Computed values

## ordered Ta₀.₇₅Nb₀.₂₅Ru (space group #139), uniaxial strain ∥ [001]: +3.6%
MACE-MPA-0 (machine-learned potential) results
volume: 16.4 Å³/atom

## InGa₂As₂Bi (space group #156)
PBEsol+D3(BJ) results
volume: 26.5 Å³/atom

## Al (space group #225), under 16 GPa
EAM (force field) results
volume: 14.1 Å³/atom
lab value: Al (Fm-3m) at ambient pressure: volume = 16.41 Å³/atom (diffraction)

## BaI2 (space group P-62m)
GGA-PBE results
volume: 43.5 Å³/atom
lab value: BaI2 (Pnma): volume = 42.18 Å³/atom (diffraction)

## ordered W₀.₅Mo₀.₅SeTe (space group #187), uniaxial strain ∥ [112̄0]: -1%
rev-vdW-DF2 results
volume: 22.7 Å³/atom

## TiGeSi2O8 (space group P3m1)
GGA-PBEsol results
volume: 19.6 Å³/atom

## zinc blende Sn₀.₅Ge₀.₅
GGA-PBEsol results
volume: 28.6 Å³/atom

## IrCoNi₂Si₈ (space group #10)
GGA-PBE results
volume: 13.8 Å³/atom

## SrSc₂TiO₆ (space group #155)
SevenNet-l3i5 (machine-learned potential) results
volume: 12.9 Å³/atom

## TaSi₅C₂Ge₄ (space group #6)
optB88-vdW results
volume: 17.0 Å³/atom

## LiSbS₂ (space group #141)
r²SCAN results
volume: 20.1 Å³/atom

## Si2GeO6 (space group C222), -1% biaxial strain in the (010) plane
LDA results
volume: 14.4 Å³/atom

## ordered In₀.₇₅Al₀.₂₅N (space group #6), +0.75% equibiaxial strain in (100)
GFN1-xTB (tight binding) results
volume: 16.2 Å³/atom

## FeIr (space group #166), +1.5% equibiaxial strain in (0001)
GGA-PBEsol results
volume: 13.1 Å³/atom

## Pb₄SnSeTe₄ (space group #160)
revTPSS results
volume: 32.6 Å³/atom

## RuCoNi2Si8 (space group Cmmm)
GFN1-xTB (tight binding) results
volume: 14.8 Å³/atom

## Au₄InSb (space group #216), under 8 GPa
GGA-PBEsol results
volume: 19.0 Å³/atom

## ScIn₃Al₂N₆ (space group #8)
GGA-PBEsol results
volume: 13.5 Å³/atom

## ZrNi (space group #129), under 7.5 GPa
GGA-PBEsol results
volume: 15.2 Å³/atom
lab value: ZrNi (Cmcm) at ambient pressure: volume = 16.65 Å³/atom (diffraction)

## bcc W
r²SCAN results
volume: 15.7 Å³/atom
lab value: volume = 15.85 Å³/atom (298 K, diffraction)

## Ti₂Mo₂CN₃ (space group #156)
GGA-PBE results
volume: 10.1 Å³/atom

## anatase (TiO₂)
GFN1-xTB (tight binding) results
volume: 10.2 Å³/atom
lab value: volume = 11.36 Å³/atom (diffraction)

## ZnGeO₃ ilmenite, -0.5% equibiaxial strain in (101̄0)
GGA-PBE results
volume: 10.2 Å³/atom

## CaCdNi4O8 (space group F-43m)
PET-OMat-S (machine-learned potential) results
volume: 11.7 Å³/atom

## ordered Hf₀.₅Zr₀.₅SiO₄ (space group #82)
GGA-PBE results
volume: 10.0 Å³/atom

## NaBiHf₂O₆ (space group #225)
r²SCAN results
volume: 13.5 Å³/atom

## ordered HgS₀.₂₅Se₀.₅Te₀.₂₅ (space group #156)
Stillinger-Weber (force field) results
volume: 28.6 Å³/atom

## Ga₃As₂Sb (space group #119)
LDA results
volume: 24.0 Å³/atom

## SnGe₂O₃ (space group #123)
SevenNet-0 (machine-learned potential) results
remark: doubtful: it relaxed to a cell whose proportions differ from the given one's by over 8%
volume: 13.6 Å³/atom

## In₂AlSb₂As (space group #156)
GGA-PBE results
volume: 32.0 Å³/atom

## HfSnO₄ (space group #18)
MACE-MPA-0+D3(BJ) (machine-learned potential) results
volume: 12.2 Å³/atom

## ordered CdS₀.₅Se₀.₃₇₅Te₀.₁₂₅ (space group #6), uniaxial strain ∥ [001]: +2%
MACE-MPA-0+D3(BJ) (machine-learned potential) results
volume: 27.9 Å³/atom